Simulation summary

Formula & Space group & Case & Method & Result & observed \\
\hline
MgIr$_6$Ga$_6$ & P6/mmm & - & MACE-MPA-0 (machine-learned potential) & compression modulus 172 GPa & - \\
YLuTa$_2$O$_8$ & P2 & +1.2% biaxial strain parallel to (010) & DFT-PBEsol & hole effective mass m$_h$* harmonically averaged over directions 1.849 m₀; elastic strain energy 3.457 meV atom⁻¹; average in-plane stress (tensile positive) 4.004 GPa & - \\
Ga3AlO6 & R3 & +3% biaxial strain in the (0001) plane & DFT-PBE & computed minimum direct band gap 2.518 eV & Al0.5Ga1.5O3 (alloy, monoclinic beta, C2/m): band gap 5.15 eV (film, XPS energy loss onset) \\
In$_2$Hf$_2$O$_7$ & C2/m & - & DFT-PBEsol & CBM effective mass 0.46 m₀ & - \\
BaYAg$_2$O$_5$ & P4/mmm & - & MACE-MPA-0 (machine-learned potential) & formation energy from the elements -1.65 eV per atom & - \\
Ba$_2$SnTiO$_6$ & Pmm2 & - & SevenNet-l3i5 (machine-learned potential) & lowest optical phonon frequency at Γ (imaginary shown as negative) -233.0 cm⁻¹ & - \\
TiO2 & P3221 & - & DFT-PBE & relative total energy (P6222 phase taken as zero) 0.00 meV atom⁻¹ & - \\
AlW$_2$Mo$_3$ & Pm & biaxially strained by +2% in the (100) plane, cell otherwise fixed & DFT-r2SCAN & average nearest-neighbour interatomic distance 2.731 Å; smallest first-neighbour distance of molybdenum 2.722 Å; distance from Mo to its farthest first-shell neighbor 3.309 Å & - \\